Calculations on IrRu3Sc2 (space group No. 166) (fixed Sc2Fe3Ir cell) with AM05 yield an electronic density of states near the Fermi level (within about 0.2 eV) of 0.740 states/eV per atom.

With HSE06+D3(BJ), we obtain for bismuthinite (Bi2S3) a calculated band gap of 1.86 eV. In the lab, Bi2S3 (Pnma) shows a band gap of 1.25 eV (orthorhombic).

Calculations on AlB2GaN4 (space group No. 38) with WC yield an effective mass of electrons of 0.49 m_0.

Calculations on monoclinic Ag2CO3 (under 2.5 GPa) with MACE-MPA-0 (machine-learned potential) yield an atomic volume of 13.1 Å3/atom. In experiments on Ag2CO3 (P21/m) at ambient pressure, the volume is 12.57 Å³/atom (diffraction).

Calculations on HfO4Pb (space group No. 65) with DFT-HSE06 yield a calculated direct band gap of 2.466 eV.

With HISS, we obtain for HgPb3SeTe3 (space group No. 38) an atomic volume of 33.5 Å3/atom.

With DFT-HSE06, we obtain for TaRuIrRh (space group Pmmm) (on the lattice of TaRuIrCo) a calculated band gap of 0.00 eV.

Calculations on BInPSb (space group No. 160) (uniaxial [0001] strain of -1.5%, laterally clamped) with B1WC yield a calculated band gap of 1.24 eV.

Calculations on CN4Zr2 (space group No. 164) with DFT-PBEsol yield a bulk modulus B of 170 GPa.

With DFT-r2SCAN, we obtain for Cu2GeHgS2Te2 (space group No. 5) (under biaxial strain of -1% in the (010) plane) a unit-cell edge length a of 12.40 Å, a b of 5.910 Å, a c of 5.788 Å, a ρ_calc of 6.276 g/cm3, a mean nearest-neighbour distance of 2.400 Å and a shortest Te–X distance (X in the first shell) of 2.590 Å.

With MS-B86bl, we obtain for CoSb2 (space group No. 140) a ΔE_f of 0.10 eV per atom. In experiments on CoSb2 (P21/c), the formation enthalpy is -54 kJ/mol (298 K).

With HSE12, we obtain for InPt2Zn (space group No. 25) (remark: without LO-TO splitting) a highest Γ-point phonon frequency of 191 cm^-1.